V(C4O4)(OH)·3H2O (P-1) | r2SCAN+U+rVV10 | volume: 9 Å³/atom; vs measured: volume 9.94 Å³/atom (diffraction)
ErPdPb (P-62m) | DFT-r2SCAN | absorption of a small sphere in water (400 to 700 nm): 15 μm²/μm³ | absorption of a small sphere in water (700 to 1350 nm): 3.2 μm²/μm³